AgAl$_{2}$S$_{3}$Br in Cm | GGA-PBEsol | effective mass of electrons 0.26 m_e
Ca$_{2}$ZrSiO$_{6}$ in P4/mmm, 1 + 1 superlattice | GGA-PBEsol (remark: doubtful) | effective mass of electrons 0.50 m_e
SrTiO$_{3}$ in Amm2 | DFT-LDA | effective mass of electrons 0.56 m_e; vs observed: SrTiO3 (Pm-3m): electron mass = 1.5 mₑ (a cyclotron mass, at a low temperature, by quantum oscillations, on electron-doped single crystals)
YInO$_{3}$ in P6$_{3}$/mmc | TASK | effective mass of electrons 0.40 m_e
GeSeS in P21/c, 2 + 2 superlattice | r²SCAN+D3(BJ) | effective mass of electrons 0.64 m_e
post-perovskite CaSnO$_{3}$ | TPSS | effective mass of electrons 0.32 m_e
K$_{6}$OSe$_{2}$ in P$\bar{3}$m1 | mTASK | effective mass of electrons 0.53 m_e
Na$_{2}$RhSbSe$_{4}$ in P2$_{1}$/m, 2 + 2 superlattice | BEEF-vdW (remark: doubtful: the gap is so narrow that the bands may be inverted) | effective mass of electrons 0.50 m_e
Ba$_{4}$SbBiO in I4mm | r²SCAN | effective mass of electrons 0.23 m_e
CsRbAg$_{2}$Cd$_{2}$Se$_{4}$ in P$\bar{4}$m2, 2 + 2 superlattice | r²SCAN | effective mass of electrons 0.19 m_e
CsRbBr2Cl4 in R-3m, 1 + 1 superlattice | PBEsol+D3 | effective mass of electrons 0.91 m_e
RbCsKCu3P2 in R3m, 1 + 1 superlattice | r²SCAN | effective mass of electrons 0.48 m_e